DFT results

V$_6$AlSiC$_4$ in P-6m2 by r2SCAN (remark: doubtful: it includes the strain energy of another functional's geometry) => formation energy from the elements -0.61 eV per atom
pyrochlore cadmium pyrotantalate by r2SCAN (remark: doubtful: it includes the strain energy of another functional's geometry) => formation energy from the elements -2.52 eV per atom
HfMo2N3 in P-6m2 by LDA (remark: doubtful: it includes the strain energy of another functional's geometry) => formation energy from the elements -1.30 eV per atom
LaFeO3 in R3m by PBE => formation energy from the elements -2.36 eV per atom; vs observed: LaFeO3 (Pnma): formation enthalpy = -1374 kJ/mol (298 K)
Ir3Co3Al2 in P-6m2 by LDA (remark: doubtful) => formation energy from the elements -0.26 eV per atom
potassium iridium manganese arsenide KIrMnAs$_2$ in I-4m2 by PBEsol => formation energy from the elements -0.37 eV per atom
In$_3$P$_2$As in I-4m2 by PBEsol => formation energy from the elements -0.19 eV per atom
RbWP$_2$F in P4/mmm by r2SCAN => formation energy from the elements -0.64 eV per atom
Hg$_3$S$_2$Se in P3m1 by PBE+D3(BJ) (remark: doubtful: it includes the strain energy of another functional's geometry) => formation energy from the elements -0.20 eV per atom
SnSi4CGe4 in Imm2 by MACE-MPA-0 (machine-learned potential) => formation energy from the elements 0.20 eV per atom
In$_2$PBi in R3m by LAK => formation energy from the elements -0.20 eV per atom
NaBiSeTe in P3m1 by PET-OMAD-S+D3(BJ) (machine-learned potential) => formation energy from the elements -0.34 eV per atom
intermetallic MnFeCu$_3$Ni$_3$ in P-4m2 by PET-OMat-S (machine-learned potential) => formation energy from the elements 0.02 eV per atom
copper gallium oxide in P3m1 by LDA => formation energy from the elements -1.25 eV per atom
calcium lead tin fluoride Ca$_2$PbSnF$_8$ in P4mm by PET-MAD-S 1.6+D3(BJ) (machine-learned potential) => formation energy from the elements -3.27 eV per atom
hafnium tantalum molybdenum carbide HfTaMoC$_3$ in C2/m by LDA (remark: doubtful: it includes the strain energy of another functional's geometry) => formation energy from the elements -0.55 eV per atom
intermetallic Li$_3$Al in I4/mmm by PBEsol => formation energy from the elements -0.07 eV per atom
strontium lead tin oxide Sr$_2$PbSnO$_6$ in I4/m by PBE => formation energy from the elements -1.95 eV per atom
sodium scandium nickel fluoride Na$_2$ScNiF$_7$ in Imma by PBE+U => formation energy from the elements -3.31 eV per atom
L12 Pt$_3$In by PET-MAD-S 1.6 (machine-learned potential) => formation energy from the elements -0.44 eV per atom
intermetallic Rh$_2$CuAl$_2$ in P3m1 by MACE-MPA-0 (machine-learned potential) => formation energy from the elements -0.52 eV per atom
silver bismuth selenide in I4$_1$/amd by r2SCAN+rVV10 (remark: doubtful: it includes the strain energy of another functional's geometry) => formation energy from the elements -0.28 eV per atom; vs observed: AgBiSe2 (P-3m1): formation enthalpy = -94.1 kJ/mol (298 K, EMF)
AlWCo6 in P4/mmm by r2SCAN (remark: doubtful: it includes the strain energy of another functional's geometry) => formation energy from the elements 0.01 eV per atom
B$_4$N$_3$As in Cm by r2SCAN => formation energy from the elements -0.41 eV per atom
NaCl-type cesium hydride by r2SCAN => formation energy from the elements -0.26 eV per atom; vs observed: formation enthalpy = -13 kcal/mol
WMoSe3Te in P3m1 by PBE (remark: doubtful: it includes the strain energy of another functional's geometry) => formation energy from the elements -0.45 eV per atom
GeSi$_5$ in P3m1 by PBEsol => formation energy from the elements 0.01 eV per atom
ordered In$_{0.5}$Ga$_{0.5}$As in P3m1 by PBEsol => formation energy from the elements -0.22 eV per atom
Cd3S2Se in P3m1 by PET-MAD-S 1.6 (machine-learned potential) => formation energy from the elements -0.80 eV per atom
Pb2ZrHfO6 in P4mm by revPBE (remark: doubtful: it includes the strain energy of another functional's geometry) => formation energy from the elements -2.34 eV per atom
HFeO$_2$ in C2/c by PBEsol => formation energy from the elements -1.20 eV per atom; vs observed: HFeO2 (α, goethite, Pnma): formation enthalpy = -133.6 kcal/mol
Ta$_4$V$_2$C$_3$N$_3$ in P-62m by PBE (remark: doubtful: it includes the strain energy of another functional's geometry) => formation energy from the elements -0.77 eV per atom